{"compound": "wurtzite BN", "system": "-1.2% uniaxial strain along [1-100]", "method": "GW (G0W0@PBEsol)", "computed band gap Eg [eV]": 6.64, "expt.": "unstrained BN (phase not stated): band gap 6.4 eV (300 K, indirect)"}
{"compound": "cotunnite (PbCl2)", "space_group": "Pnma", "system": "+1.5% biaxial strain in the (010) plane", "method": "PBE0@PBE", "computed band gap Eg [eV]": 5.54, "expt.": "unstrained PbCl2 (orthorhombic, Pnma): band gap 4.86 eV (5 K, from n=1 and n=2 excitons, assumed hydrogenic, exciton series)"}
{"compound": "O1-NiO2", "system": "+1% biaxial strain in the (0001) plane, other dimensions held", "method": "PBE0", "computed band gap Eg [eV]": 2.88}
{"compound": "NbPt2Se6", "space_group": "#164", "system": "+1.8% shear strain between [1-100] and [0001]", "method": "GFN1-xTB (tight binding)", "computed band gap Eg [eV]": 0.00}
{"compound": "Zr2Ti2NbN5", "space_group": "#71", "method": "LAK", "computed band gap Eg [eV]": 0.00}
{"compound": "Al2PAs", "space_group": "#156", "system": "-1.5% biaxial strain in the (11-20) plane", "method": "PBEsol", "computed band gap Eg [eV]": 1.20}
{"compound": "Sn2Ge2SeTe3", "space_group": "#8", "method": "LDA", "computed band gap Eg [eV]": 0.42}
{"compound": "Ba2SnTiO6", "space_group": "#38", "method": "GW (G0W0@PBE)", "computed band gap Eg [eV]": 3.76}
{"compound": "ZrTiSnSe6", "system": "2D sheet, +2.4% biaxial strain in its plane", "method": "r2SCAN", "computed band gap Eg [eV]": 0.68}
{"compound": "InPb", "space_group": "#166", "method": "PBEsol", "computed band gap Eg [eV]": 0.00, "expt.": "InPb (phase not stated): band gap 0 eV (a metal, no gap)"}
{"compound": "BiTaO4", "space_group": "Cmmm", "method": "TPSS", "computed band gap Eg [eV]": 1.90, "expt.": "BiTaO4 (P-1): band gap 2.77 eV (powder, UV-visible diffuse reflectance)"}
{"compound": "Hf3ZrO8", "space_group": "#121", "method": "LDA", "computed band gap Eg [eV]": 4.32}